Boltzmann equation in r²SCAN+U gives K5Cu3O4 in P21 (temperature: 300) a mean lattice thermal conductivity in r2SCAN+U at 300 K of 0.84 W/(m K), a lattice thermal conductivity in its worst direction at 300 K by the Boltzmann equation in r2SCAN+U of 0.76 W/(m K), a ratio of the best direction's lattice thermal conductivity to the worst's at 300 K by the Boltzmann equation in r2SCAN+U of 1.26, a mean width of the phonons, as a share of their frequency, at 300 K by the Boltzmann equation in r2SCAN+U of 5.46 % and a share of the lattice thermal conductivity that is tunnelling between modes at 300 K by the Boltzmann equation in r2SCAN+U of 38.64 %.
PBE0 gives CsErO2 in I-42d (remark: 4f moments left out) a magnetic moment of 0.00 μB per atom.
r2SCAN gives Ca3Sc4Bi4 in Immm a largest atomic moment of 0.30 μB, a magnetisation of 0.00 T, a size of the spin polarisation at Fermi level of 0.00 % and a lead of parallel spins over the best other order of -9 meV per magnetic atom.
In experiments on MgTe2 (Pa-3), the volume is 28.89 Å³/atom (diffraction). r²SCANh predicts that MgTe₂ in Pnnm has a volume of 30.4 Å³ per atom.